Calculations on CdHg₃I₈ in P4̄2m with r2SCAN+D3(BJ) yield a calculated min. direct gap of 1.587 eV.
Calculations on tungsten (W) in Fm3̄m with PET-OMat-S (machine-learned potential) yield a volume per atom of 16.5 Å^3/atom. In the lab, W (Im-3m) shows a volume of 15.85 Å³/atom (diffraction).
Calculations on YScN2 in P4/mmm (-4.5% uniaxial strain along [100]) with PBEsol yield a c-axis lattice parameter of 4.710 Å, a crystallographic density D_x of 5.378 g cm⁻³, a mean nearest-neighbour distance of 2.305 Å, a shortest N–X distance (X in the first shell) of 2.305 Å, a maximum distance from N to its first-shell neighbors of 2.355 Å and an avg. transverse strain ε_T of 0.939 %.
With WC, we obtain for Ni2AgSn in F-43m (remark: without LO-TO splitting) a top zone-centre optical mode of 204 1/cm.
With revPBE+D3(BJ), we obtain for InAlPAs in P3m1 (-2.4% equibiaxial strain in (0001), other strain components zero) (remark: without LO-TO splitting) a top zone-centre optical mode of 433 1/cm.
Calculations on cobalt chromite (CoCr₂O₄) in F4̄3m with r²SCAN yield a volume per atom of 10.4 Å^3/atom. As measured, CoCr2O4 (Fd-3m) has a volume of 10.34 Å³/atom (diffraction).
Calculations on Ta₃NbO₁₀ in Pm (+3.6% equibiaxial strain in (001)) with PET-MAD-S 1.6 (machine-learned potential) yield an E_strained − E_unstrained of 4.744 meV/atom and an average in-plane normal stress (+ tensile, − compressive) of 1.165 GPa.
Calculations on Nb₂F in Fmmm with PBE yield a density of states within about 0.2 eV of the Fermi energy of 0.566 states/eV per atom and a Fermi-surface average of v_F of 5.237 10⁵ m/s.
With PET-OMAD-S (machine-learned potential), we obtain for Sc2AlGaO6 in R-3 (at 15 GPa) a volume per atom of 9.4 Å^3/atom.
With HSE06, we obtain for LaAlO3 in I4/mcm a calculated min. direct gap of 5.079 eV. As measured, LaAlO3 (R-3c) has a band gap of 5.6 eV (single crystal, optical measurement).
Calculations on TiFeO₃ in R3c with PBEsol (remark: not the ground state; doubtful) yield a density of states within about 0.2 eV of the Fermi energy of 0.417 states/eV per atom and a spin polarization near the Fermi level of -100 %.
With LDA, we obtain for wurtzite ZnSe in P63mc an average electron effective mass of 0.10 mₑ. Measurements on ZnSe (cubic, F-43m) find an electron mass of 0.16 m_e.